Calculated properties

Cu2MgGeSe4 (space group I-4, No. 82) | LDA | formation energy per atom -0.47 eV atom⁻¹
V3N (space group P6322) | optB88-vdW | near-Fermi-level density of states (DOS, window half-width ≈ 0.2 eV) 1.146 states/eV per atom
NaGeCl3 (space group R3c, No. 161), (0001)-plane biaxial strain: +1.5% | r²SCAN | energy relative to the unstrained structure 0.612 meV/atom | average of the two in-plane principal stresses (tension taken as positive) 0.215 GPa
CuAlO2 (space group I-42d, No. 122) | HSE | V/N 11.0 Å³ per atom; vs experiment: CuAlO2 (R-3m): volume 10.04 Å³/atom (diffraction)
argutite (GeO2), (110)-plane biaxial strain: -2.25% | LDA | V/N 8.8 Å³ per atom; vs experiment: unstrained GeO2 (P42/mnm): volume 9.26 Å³/atom (diffraction)
Sr2Cu2HfSe5 (space group C2/m, No. 12) | WC (remark: doubtful: it includes the strain energy of another functional's geometry) | formation energy per atom -1.27 eV atom⁻¹
La5YCl6 (space group Cm, No. 8) | rVV10 | formation energy per atom -1.60 eV atom⁻¹
GaAl3N4 (space group Amm2, No. 38) | HSEsol | calculated min. direct gap 4.398 eV; vs experiment: Al0.75Ga0.25N (alloy, wurtzite, P63mc): band gap 5.25 eV (film, 300 K, deep-UV photoluminescence)
Pb3Be2S5 (space group R-3m, No. 166) | GGA-PBEsol | V/N 19.5 Å³ per atom
CaPdRhGe2 (space group I-4m2, No. 119) | r²SCAN | near-Fermi-level density of states (DOS, window half-width ≈ 0.2 eV) 0.531 states/eV per atom | direction-averaged Drude plasma frequency 4.250 eV | intraband plasma frequency ωp (E ∥ ab) 4.156 eV | Drude plasma energy ħω_p along the c axis 4.432 eV | mean ρ0 × λ over crystal directions 14.02 10⁻¹⁶ Ω m² | in-plane ρλ product 13.30 10⁻¹⁶ Ω m²
CoAl4 (space group I4/mmm, No. 139), shear strain of +2.25% between the [110] and [001] directions | GGA-PBEsol | λ 0.326 | electron mean free path λ (300 K) 12.54 nm
Cd3HgS3Se (space group P3m1, No. 156) | PET-OMAD-S+D3(BJ) (machine-learned potential) | V/N 24.9 Å³ per atom